Simulation summary

When PdGe in Pnma (on the lattice of NiGe) is calculated with DFT (PBEsol), the density of states N(E) averaged over approximately E_F ± 0.4 eV is 0.219 states/eV per atom.
We ran PET-OMAD-S (machine-learned potential) on YGa2AlN4 in P3m1 and found that its enthalpy of formation is -0.9 eV/atom.
When H2Cd2SiO5 in Imm2 is calculated with MACE-MPA-0 (machine-learned potential), the enthalpy of formation is -1.7 eV/atom.
We ran AM05 on InBi in F-43m (-2.4% biaxial strain in the (110) plane) and found that its average volume per atom is 37 Å³ per atom. When unstrained InBi (P4/nmm) is measured, the volume is 29.88 Å³/atom (diffraction).
When BaPb3 in R-3m (+2.25% shear strain between [0001] and [11-20]) is calculated with SCAN, the density of states N(E) averaged over approximately E_F ± 0.4 eV is 0.482 states/eV per atom.
We ran DFT (PBE) on ZnSiSb2 in P3m1 (+2.4% uniaxial strain along [0001]) and found that its average volume per atom is 29 Å³ per atom.
We ran DFT (PBE) on ordered Sc0.25Ga0.5Al0.25N in Pm and found that its electron band mass is 0.27 m0.
When TiMo in Cmmm (+3.38% shear strain between [100] and [010]) is calculated with DFT (PBEsol), the mean nearest-neighbour distance is 2.640 Å, the shortest Mo–X distance (X in the first shell) is 2.640 Å and the longest Mo–neighbour distance in the first coordination sphere is 3.141 Å.
We ran PET-OMat-S (machine-learned potential) on GeSSe in Imma and found that its K_0 is 44 GPa.
When rutile VO2 in P4_2/mnm is calculated with CHGNet 0.3.0 (machine-learned potential) (remark: doubtful: it relaxed to a cell whose proportions differ from the given one's by over 8%), the G_H is 59.16 GPa, the Hill Young's modulus E_H is 162.2 GPa, the elastic stiffness constant C11 is 256.6 GPa, the elastic stiffness constant C12 is 203.9 GPa, the elastic stiffness constant C13 is 171.3 GPa and the elastic stiffness constant C33 is 277.1 GPa.
We ran r2SCAN meta-GGA on β-Ca and found that its density of states N(E) averaged over approximately E_F ± 0.2 eV is 1.401 states/eV per atom, its ⟨v_F⟩ is 4.175 10⁵ m/s, its elastic stiffness constant C11 is 14.28 GPa, its elastic stiffness constant C12 is 16.70 GPa and its elastic stiffness constant C44 is 11.76 GPa.
We ran GFN1-xTB (tight binding) on a two-dimensional structure of C (-3% biaxial strain in its plane) and found that its elastic strain energy is 77.08 meV/atom and its mean in-plane 2D stress (positive = tensile) is -16.93 N/m.